Relaxed structures from a DFT study of interstitial Li in GeSe (Pnma)

They can include metastable forms and reference structures, such as a clean host or a free molecule. Learned potentials proposed many of the starting structures, and made any amorphous part.

A periodic cell (Ge24LiSe24, charge -1), relaxed in HSE06:
49
Lattice="0 -3.7969 -9.0978 0 -11.3908 0 -10.9665 0 -4.5489" pbc="T T T"
Ge -9.664 -14.207 -13.072
Ge -9.913 -10.446 -12.955
Se -9.232 -12.334 -11.374
Se -9.428 -8.471 -11.414
Se -9.195 -4.693 -11.43
Ge -6.961 -8.475 -10.875
Ge -6.719 -12.237 -10.801
Ge -6.668 -4.695 -10.849
Ge -1.419 -12.355 -9.676
Se -7.178 -10.349 -9.166
Se -7.139 -6.603 -9.169
Se -7.045 -2.779 -9.176
Se -3.786 -12.389 -8.955
Se -3.741 -4.839 -9.024
Se -3.258 -8.759 -8.674
Ge -9.634 -6.592 -8.675
Ge -9.56 -2.76 -8.745
Ge -9.654 -10.429 -8.625
Ge -3.99 -6.725 -7.325
Ge -3.986 -2.961 -7.26
Se -9.266 -12.314 -6.967
Se -9.396 -8.496 -6.967
Se -9.321 -4.664 -7.026
Ge -3.929 -10.707 -6.94
Se -1.554 -6.703 -6.71
Se -1.503 -2.929 -6.735
Se -1.418 -10.614 -6.635
Ge -6.949 -8.458 -6.365
Ge -6.816 -12.269 -6.272
Ge -6.849 -4.648 -6.276
Ge -1.33 -8.618 -4.997
Ge -1.452 -4.819 -5.012
Ge -1.352 -12.499 -4.941
Se -3.926 -4.79 -4.751
Se -3.858 -12.467 -4.744
Se -3.789 -8.737 -4.696
Se -7.417 -6.565 -4.701
Se -7.211 -10.351 -4.644
Se -7.208 -2.788 -4.602
Ge -9.668 -2.754 -4.016
Li -5.105 -6.934 -3.774
Ge -4.179 -10.606 -3.086
Ge -4.097 -3.336 -2.663
Se -1.753 -10.495 -2.284
Se -1.622 -2.911 -2.266
Se -1.691 -6.575 -2.195
Ge -4.044 -5.719 -1.784
Ge -0.816 -4.732 -0.722
Ge -1.334 -0.974 -0.614

A periodic cell (Ge24LiSe24, charge +1), relaxed in DD-RSH-CAM:
49
Lattice="0 -3.7969 -9.0978 0 -11.3908 0 -10.9665 0 -4.5489" pbc="T T T"
Ge -9.708 -14.224 -13.099
Ge -9.734 -10.429 -13.092
Se -9.3 -8.505 -11.469
Se -9.264 -4.725 -11.462
Se -9.395 -12.326 -11.394
Ge -6.816 -8.504 -10.83
Ge -6.791 -4.672 -10.818
Ge -6.982 -12.28 -10.646
Ge -1.341 -12.371 -9.552
Ge -1.324 -8.546 -9.566
Ge -1.342 -4.806 -9.544
Se -7.169 -6.605 -9.17
Se -7.251 -10.37 -9.087
Se -3.815 -8.598 -9.065
Se -3.84 -4.8 -9.052
Se -7.209 -2.809 -9.083
Se -3.825 -12.389 -9.044
Ge -9.748 -10.445 -8.556
Ge -9.667 -6.571 -8.638
Ge -9.715 -2.835 -8.535
Ge -4.129 -10.489 -7.368
Ge -4.155 -6.718 -7.372
Ge -4.172 -2.912 -7.376
Se -9.333 -12.325 -6.873
Se -9.448 -8.485 -6.95
Se -9.305 -4.731 -6.895
Se -1.627 -10.499 -6.805
Se -1.647 -6.645 -6.818
Se -1.688 -2.867 -6.77
Ge -6.997 -8.472 -6.48
Ge -6.824 -12.307 -6.337
Ge -6.807 -4.675 -6.322
Ge -1.084 -8.559 -5.235
Ge -1.299 -12.376 -5.087
Ge -1.313 -4.761 -5.108
Se -7.258 -10.37 -4.719
Se -7.274 -6.615 -4.697
Se -7.129 -2.8 -4.623
Se -3.764 -12.389 -4.486
Se -3.534 -8.597 -4.457
Se -3.761 -4.815 -4.47
Ge -9.611 -2.811 -4.073
Li -5.88 -8.49 -3.809
Ge -4.003 -10.524 -2.792
Ge -3.963 -6.684 -2.764
Ge -4.118 -2.909 -2.813
Se -1.549 -6.658 -2.151
Se -1.65 -2.881 -2.168
Se -1.589 -10.494 -2.139

A periodic cell (Ge24LiSe24, net moment 1 μB), relaxed in DD-RSH-CAM:
49
Lattice="0 -3.7969 -9.0978 0 -11.3908 0 -10.9665 0 -4.5489" pbc="T T T"
Ge -9.939 -14.152 -12.967
Se -9.253 -12.242 -11.399
Se -9.176 -8.481 -11.443
Se -9.397 -4.725 -11.43
Ge -6.742 -12.28 -10.861
Ge -6.929 -4.656 -10.883
Ge -6.665 -8.45 -10.849
Ge -1.345 -8.561 -9.634
Se -7.049 -10.376 -9.186
Se -7.074 -6.543 -9.19
Se -7.162 -2.782 -9.183
Se -3.758 -12.374 -8.995
Se -3.783 -8.543 -8.943
Ge -9.564 -10.345 -8.756
Se -3.393 -4.734 -8.819
Ge -9.573 -6.549 -8.699
Ge -9.648 -2.814 -8.668
Ge -4.042 -10.486 -7.321
Ge -3.923 -2.804 -7.2
Ge -4.041 -6.789 -7.065
Se -9.372 -12.261 -7.048
Se -9.318 -8.447 -7.031
Se -9.29 -4.683 -6.964
Se -1.557 -10.411 -6.775
Se -1.525 -6.633 -6.764
Se -1.435 -2.82 -6.693
Ge -6.932 -12.236 -6.377
Ge -6.896 -8.427 -6.363
Ge -6.817 -4.616 -6.324
Ge -1.254 -12.259 -5.053
Ge -1.302 -8.527 -5.054
Ge -1.262 -4.768 -5.013
Se -7.435 -10.342 -4.766
Se -3.736 -12.436 -4.744
Se -3.797 -8.414 -4.732
Se -7.169 -6.546 -4.658
Se -3.758 -4.705 -4.581
Se -7.201 -2.714 -4.643
Li -5.073 -10.4 -4.163
Ge -9.624 -6.571 -4.008
Ge -9.651 -2.837 -4.035
Ge -4.19 -6.63 -3
Ge -4.038 -2.679 -2.835
Se -1.691 -10.459 -2.228
Se -1.745 -6.647 -2.236
Se -1.592 -2.859 -2.237
Ge -4.035 -11.4 -1.976
Ge -1.338 -8.529 -0.57
Ge -0.97 -0.939 -0.648

A periodic cell (Ge24LiSe24, charge -1), relaxed in DD-RSH-CAM:
49
Lattice="0 -3.7969 -9.0978 0 -11.3908 0 -10.9665 0 -4.5489" pbc="T T T"
Ge -9.677 -14.207 -13.071
Ge -9.932 -10.447 -12.953
Se -9.231 -12.334 -11.371
Se -9.432 -8.47 -11.411
Se -9.193 -4.692 -11.427
Ge -6.956 -8.473 -10.876
Ge -6.705 -12.236 -10.8
Ge -6.654 -4.694 -10.846
Ge -1.408 -12.356 -9.675
Se -7.178 -10.347 -9.163
Se -7.139 -6.603 -9.162
Se -7.043 -2.779 -9.17
Se -3.786 -12.388 -8.958
Se -3.741 -4.838 -9.027
Ge -9.567 -2.758 -8.751
Se -3.252 -8.759 -8.674
Ge -9.645 -6.592 -8.677
Ge -9.664 -10.43 -8.626
Ge -3.999 -6.726 -7.324
Ge -3.995 -2.963 -7.257
Se -9.266 -12.314 -6.965
Se -9.4 -8.497 -6.963
Se -9.32 -4.663 -7.026
Ge -3.943 -10.707 -6.938
Se -1.552 -6.703 -6.712
Se -1.502 -2.931 -6.735
Se -1.423 -10.617 -6.637
Ge -6.944 -8.457 -6.366
Ge -6.806 -12.268 -6.272
Ge -6.838 -4.647 -6.272
Ge -1.319 -8.619 -4.997
Ge -1.44 -4.821 -5.01
Ge -1.343 -12.499 -4.938
Se -3.862 -12.473 -4.741
Se -3.789 -8.734 -4.703
Se -7.423 -6.564 -4.697
Se -3.924 -4.795 -4.75
Se -7.213 -10.351 -4.64
Se -7.21 -2.787 -4.596
Ge -9.679 -2.753 -4.017
Li -5.111 -6.936 -3.781
Ge -4.191 -10.603 -3.084
Ge -4.105 -3.321 -2.669
Se -1.754 -10.494 -2.286
Se -1.621 -2.908 -2.274
Se -1.686 -6.58 -2.201
Ge -4.045 -5.726 -1.786
Ge -0.793 -4.733 -0.734
Ge -1.323 -0.974 -0.614
